Calculated properties

Sr2Pd3ZnAl2Ga2 [I212121]; PBEsol; heat of formation: -0.62 eV per atom
Sc4O [C2/c], scandium-site vanadium (14-fold site), sublattice concentration 1/24; HSE06; near-Fermi-level density of states (DOS, window half-width ≈ 0.4 eV): 0.549 states/eV per atom; DOS spin polarization near E_F: -5.69 %; net spin magnetisation per cell: 3.248 Bohr magnetons; highest spin moment of any atom: 2.132 Bohr magnetons
(110)-oriented Al3Ir2Mn surface [P4/mmm], 8.3 Å thick; HSE06 (remark: doubtful: it includes the strain energy of another functional's geometry); surface energy γ: 1.78 J m⁻²
Bi3Sr3BaLiO12 [R-3m]; MACE-MPA-0+D3(BJ) (machine-learned potential) (remark: doubtful: the cell and its end members may not have kept one structure); alloy formation enthalpy from the Im-3m parent compounds LiBa4Bi3O12 and LiSr4Bi3O12: -0.564 meV/atom
Sn2Ta2S7Se [P3m1]; HSEsol; near-Fermi-level density of states (DOS, window half-width ≈ 0.4 eV): 0.241 states/eV per atom
(110)-oriented Al3Ni2V surface [P4/mmm], 7.8 Å thick; rMS-RPBEl; work function φ: 4.50 eV
Ge5Si7 [Pmm2]; GFN1-xTB (tight binding); G_H: 40.39 GPa; polycrystalline Young's modulus (Hill): 103.4 GPa; polycrystalline Poisson's ratio ν (Hill average): 0.280; calculated Vickers hardness (empirical relation): 6.099 GPa
CrHfP [P-62m]; PET-OMat-S (machine-learned potential); heat of formation: -0.94 eV per atom
Ta2TiSi3C6 [P3m1]; HSE06; near-Fermi-level density of states (DOS, window half-width ≈ 0.4 eV): 0.251 states/eV per atom
(111)-oriented In2Ti6N surface [Fm-3m], 9.5 Å thick; PBEsol; calculated band gap E_g: 0.00 eV
NbNaK2Se4, (100)-oriented film, around 12 Å in thickness, indices relative to the ordered structure's axes; LDA; electron affinity: 4.23 eV
HfY4N5 [I4/m], nitrogen-site sulfur (S_{N}) (next to 2 Hf and 4 Y), sublattice concentration 1/15; HSE06; substitution energy E_sub: 0.81 eV
NiBr2 [P21/c]; rVV10; volume per atom: 24.2 Å^3/atom [experiment: NiBr2 (R-3m): volume 24.21 Å³/atom (diffraction)]
AlZn [P4/nmm], neutral aluminum antisite on the zinc site (Al_{Zn}), Al-rich limit, 32-atom supercell; r²SCAN+rVV10; energy of formation: 0.09 eV
Ti6Ag3Au5 [Amm2]; PBEsol; net magnetization: 0.04 μB/atom
SnIn2MgAs4 [I-42m], magnesium-site silver (Ag_{Mg}), sublattice concentration 1/5; r2SCAN; substitution energy E_sub: 2.24 eV
KZnP [P63/mmc], (11-20) surface, 10.1 Å film; rVV10; electron affinity: 3.06 eV
(11-20)-oriented AgBaF6 surface [R-3m], 11.3 Å thick; r2SCAN; mean NN distance: 2.078 Å; film thickness measured between the outermost atomic centers: 10.31 Å; separation of the closest pair of atoms: 1.919 Å
(11-20)-oriented TbB2 surface [P6/mmm], 8.0 Å thick; PBEsol; near-Fermi-level density of states (DOS, window half-width ≈ 0.2 eV): 1.980 states/eV per atom; DOS spin polarization near E_F: -82.07 %; highest spin moment of any atom: 6.058 Bohr magnetons
(110)-oriented CoSc2Mg2 surface [I4/mmm], 8.8 Å thick; r2SCAN (remark: doubtful); near-Fermi-level density of states (DOS, window half-width ≈ 0.2 eV): 0.539 states/eV per atom
TiHf2SiO8 [I-4m2], titanium-site antimony (Sb_{Ti}), sublattice concentration 1/4; r²SCAN+D3(BJ)-ATM; net spin magnetisation per cell: 1 Bohr magnetons; highest spin moment of any atom: 0.137 Bohr magnetons
Hf5Te4Se4 [C2/m]; OFR2 (remark: doubtful: it includes the strain energy of another functional's geometry); alloy formation enthalpy from the C2/m parent compounds Hf5Te8 and Hf5Se8: 20.15 meV/atom
Zr3Hf4N8 [C2/m], zirconium-site scandium (Sc_{Zr}) (site 2 of 2), sublattice concentration 1/6; r2SCAN; near-Fermi-level density of states (DOS, window half-width ≈ 0.4 eV): 0.191 states/eV per atom
purple plague (Al2Au), gold-site niobium (Nb_{Au}), sublattice concentration 1/8; r2SCAN; near-Fermi-level density of states (DOS, window half-width ≈ 0.4 eV): 0.290 states/eV per atom
(11-20)-oriented Al2NiPtTi2 surface [P-6m2], 6.5 Å thick; HSE06 (remark: doubtful: it includes the strain energy of another functional's geometry); surface energy γ: 2.11 J m⁻²
SnPt6Ti [P4/mmm], neutral titanium antisite on the tin site (Ti_{Sn}), 32-site supercell; optPBE-vdW; near-Fermi-level density of states (DOS, window half-width ≈ 0.4 eV): 0.529 states/eV per atom
Pd2Pt5Sc [I4/mmm], neutral platinum antisite on the palladium site (Pt_{Pd}), 32-site supercell; SOGGA; near-Fermi-level density of states (DOS, window half-width ≈ 0.4 eV): 0.914 states/eV per atom
(11-20)-oriented NbZrCAs surface [P-3m1], 6.7 Å thick; HSE12s; calculated band gap E_g: 0.00 eV
AlIn3P4 [I-42m], indium-site gallium (Ga_{In}) (site 1 of 2), sublattice concentration 1/12; HSE06 (remark: doubtful: it includes the strain energy of another functional's geometry); substitution energy E_sub: -0.27 eV
(001)-oriented CrLa2O6 surface [C2/c], 12.0 Å thick; r2SCAN; VBM depth below vacuum: 5.21 eV
(001)-oriented Co3TaTi2 surface [Imma], 17.6 Å thick; HSE06; work function φ: 4.47 eV
(110)-oriented SnAuSb2 surface [I-42d], 4.5 Å thick; PBEsol; surface energy γ: 0.48 J m⁻²